According to r2SCAN, cubic lanthanum iron fluoride LaFeF₆ (Fm3̄m, no. 225) (under biaxial strain of +1.6% in the (110) plane) (remark: without LO-TO splitting) has an ω_max(Γ) of 593 cm⁻¹. According to r2SCAN, W (Pm-3n) (+1% uniaxial strain along [110], other dimensions held) (remark: without LO-TO splitting) has an ω_max(Γ) of 246 cm⁻¹. According to PBEsol, rhombohedral indium gallium aluminum arsenide In₂Ga₂AlAs₅ (R3m, no. 160) (remark: without LO-TO splitting) has an ω_max(Γ) of 356 cm⁻¹. At the PBEsol level, tetragonal strontium sulfide SrS₂ (I4/mcm, no. 140) (remark: without LO-TO splitting) shows an ω_max(Γ) of 476 cm⁻¹. In experiments on SrS2 (C2/c), the highest zone-centre phonon is 474 cm⁻¹ (nanostructure, Raman).